Compound & Space group & Functional & Atomic volume [A^3/atom] & observed \\
\hline
CuCs₂O₂ & I4/mmm, No. 139 & rev-vdW-DF2 & 25.6 & volume = 23.03 Å³/atom (diffraction) \\
Ag2MgSiS4 & I-42m & r2SCANh & 21.7 & - \\
GaIn₂TlTe₄ & I222, No. 23 & DFT (r2SCAN) & 32.6 & - \\
Nb₂CoMg₂O₈ & C2/c, No. 15 & DFT (r2SCAN) & 11.0 & - \\
ZnYPO & R3̄m, No. 166 & hybrid DFT (HSE06) & 16.5 & - \\
GaAgSeS & Cc, No. 9 & DFT (r2SCAN) & 23.1 & - \\
Zr₅Sb₃O & P6₃/mcm, No. 193 & DFT (r2SCAN) & 19.6 & - \\
Al₃AgAs₂Te₂ & P4̄m2, No. 115 & DFT (r2SCAN) & 26.6 & - \\
Pd₂BaS₄ & P2₁/m, No. 11 & hybrid DFT (HSE06) & 22.5 & - \\
Li₈SiO₆ (octalithium silicate) & P6₃cm, No. 185 & hybrid DFT (HSE06) & 8.9 & volume = 9.03 Å³/atom (diffraction) \\
A15 HgTi₃ & Pm3̄n, No. 223 & DFT (r2SCAN) & 17.3 & volume = 17.44 Å³/atom (diffraction) \\
In₂Ba₂Sb₃ & C2/m, No. 12 & DFT (r2SCAN) & 36.4 & - \\